{"compound": "Mg4STe3", "space_group": "P3m1", "method": "GAM", "Debye temperature from elastic constants [K]": 217.6}
{"compound": "Pt2CuAl4", "space_group": "I4/mmm", "system": "on the lattice of Co2CuAl4", "method": "HSE06", "density of states within about 0.2 eV of the Fermi energy [states/eV per atom]": 0.239}
{"compound": "orthorhombic Sr2HgAsSb", "space_group": "Cmc2_1, no. 36", "system": "+1% (001) biaxial strain", "method": "GW (G0W0@r2SCAN)", "calculated electronic band gap [eV]": 0.41}
{"compound": "2H-tungsten(IV) selenide", "system": "shear strain of +3.38% between the [1-100] and [11-20] directions", "method": "r2SCAN+rVV10", "average distance from each atom to its closest neighbor [angstrom]": 2.522, "distance from tungsten to the closest atom in its first coordination shell [angstrom]": 2.522, "maximum distance from W to its first-shell neighbors [angstrom]": 2.548}
{"compound": "triclinic Pb4Cu4TeSSe4", "space_group": "P-1, no. 2", "system": "-1.2% (100) biaxial strain", "method": "HSE06", "calculated lowest direct bandgap [eV]": 0.768}
{"compound": "orthorhombic IrIn2", "space_group": "Fddd, no. 70", "system": "-1.5% (001) biaxial strain", "method": "PET-MAD-S 1.6 (machine-learned potential)", "cell volume per atom [Å3/atom]": 19.7}
{"compound": "cubic Ta6NiAl", "space_group": "Pm-3, no. 200", "method": "LDA", "density of states within about 0.2 eV of the Fermi energy [states/eV per atom]": 1.386}
{"compound": "Na3VTe4", "space_group": "R3m", "system": "at 1.5 GPa", "method": "HSE06", "cell volume per atom [Å3/atom]": 28.8}
{"compound": "Tl5HF4", "space_group": "C2/m", "method": "r2SCAN", "mass density [g/cm^3]": 8.657, "average distance from each atom to its closest neighbor [angstrom]": 2.722, "a [angstrom]": 12.94, "cell parameter along the b axis [angstrom]": 3.910, "unit-cell edge length c [angstrom]": 9.582, "conventional-cell β [deg]": 119.6}
{"compound": "ScPd2Sb", "space_group": "P63/mmc", "method": "PBEsol+SOC", "ΔH_f [eV atom⁻¹]": -0.82}
{"compound": "trigonal TiSn3SSe7", "space_group": "P3m1, no. 156", "system": "+0.75% (0001) biaxial strain", "method": "rVV10", "cell volume per atom [Å3/atom]": 25.8}
{"compound": "rhombohedral Ni2PdSn4", "space_group": "R-3m, no. 166", "method": "WC", "density of states within about 0.2 eV of the Fermi energy [states/eV per atom]": 0.362}
{"compound": "SrIr2Si2", "space_group": "I4/mmm", "system": "+1.5% uniaxial strain along [100]", "method": "r2SCAN", "cell volume per atom [Å3/atom]": 18.0}
{"compound": "monoclinic C5RuSe5", "space_group": "C2/c, no. 15", "method": "HSE06", "average electron effective mass [m_0]": 2.70}
{"compound": "CaPdSi2Ge", "space_group": "I4mm", "method": "HISS", "calculated electronic band gap [eV]": 0.00}
{"compound": "zinc orthosilicate-V", "space_group": "Imma, no. 74", "system": "-1.5% (001) biaxial strain", "method": "HSE06", "calculated electronic band gap [eV]": 4.20, "measured": "unstrained Zn2SiO4 (willemite, R-3): band gap 5.4 eV"}
{"compound": "monoclinic hexaindium heptasulfide (In6S7)", "space_group": "P2_1/m, no. 11", "system": "+0.75% (001) biaxial strain", "method": "PBEsol", "remark": "doubtful: the gap is so narrow that the bands may be crossed or inverted", "calculated electronic band gap [eV]": 0.08, "measured": "unstrained In6S7 (P21/m): band gap 0.75 eV (intrinsic dark conductivity)"}
{"compound": "rhombohedral PtNi2Al4", "space_group": "R-3m, no. 166", "method": "SevenNet-l3i5 (machine-learned potential)", "cell volume per atom [Å3/atom]": 15.2}
{"compound": "V2CrGaO6", "space_group": "R3", "method": "PBEsol+SOC", "total magnetic moment per atom [μ_B/atom]": 0.10}
{"compound": "TiPt7", "space_group": "Fm-3m", "method": "PET-OMat-S (machine-learned potential)", "remark": "without LO-TO splitting", "highest phonon wavenumber at q = 0 (without LO–TO splitting) [1/cm]": 188}
{"compound": "alpha-CO", "space_group": "P213", "system": "-2.4% uniaxial strain along [001]", "method": "r2SCAN+D3(BJ)", "remark": "doubtful: the cells may differ in a second way, such as a distortion that only some of them made, so their differences needn't come from the stated change", "calculated electronic band gap [eV]": 6.26}
{"compound": "tetragonal FePt2Ag", "space_group": "P4/mmm, no. 123", "system": "lattice parameters set to FePt2Zn values", "method": "PBEsol+DMFT", "calculated electronic band gap [eV]": 0.00}
{"compound": "trigonal ZrTaNb", "space_group": "P3m1, no. 156", "system": "-3.6% (0001) biaxial strain", "method": "PBEsol", "cell volume per atom [Å3/atom]": 18.3}
{"compound": "orthorhombic Cu3ZnAl2", "space_group": "Imma, no. 74", "system": "-2.4% (001) biaxial strain", "method": "PBEsol", "cell volume per atom [Å3/atom]": 12.4}
{"compound": "Ba2CaSeO6", "space_group": "Fm-3m", "method": "MACE-MPA-0 (machine-learned potential)", "Hill-averaged shear modulus G_H [GPa]": 60.12, "E_Hill [GPa]": 149.4, "second-order elastic constant C11 [GPa]": 180.1, "second-order elastic constant C12 [GPa]": 55.25, "second-order elastic constant C44 [GPa]": 58.64, "Hill-averaged Poisson ratio": 0.243}
{"compound": "rhombohedral Ge4SeF6", "space_group": "R3, no. 146", "method": "rev-vdW-DF2", "cell volume per atom [Å3/atom]": 17.9}
{"compound": "tetragonal Nb7Si", "space_group": "I4/mmm, no. 139", "method": "SOGGA11", "remark": "doubtful: it includes the strain energy of another functional's geometry", "ΔH_f [eV atom⁻¹]": -0.08}
{"compound": "monoclinic Ca2NbN3", "space_group": "C2/c, no. 15", "method": "PET-MAD-S 1.6 (machine-learned potential)", "bulk modulus B [GPa]": 87}
{"compound": "tetragonal dicobalt boride (Co2B)", "space_group": "I4/mcm, no. 140", "system": "+1.2% (001) biaxial strain", "method": "PBEsol", "cell volume per atom [Å3/atom]": 8.4, "measured": "unstrained Co2B (I4/mcm): volume 8.85 Å³/atom (diffraction)"}
{"compound": "triclinic Mg2Ga2Sn3", "space_group": "P-1, no. 2", "method": "r2SCAN", "cell volume per atom [Å3/atom]": 23.8}
{"compound": "tetragonal Zr2TaMn3", "space_group": "P4/mmm, no. 123", "method": "WC", "remark": "doubtful", "largest local spin magnetic moment μ_spin [Bohr magnetons]": 0.509}
{"compound": "monoclinic Rh6Pt", "space_group": "C2/m, no. 12", "method": "r2SCAN", "distance from rhodium to the closest atom in its first coordination shell [angstrom]": 2.663, "maximum distance from Rh to its first-shell neighbors [angstrom]": 2.734}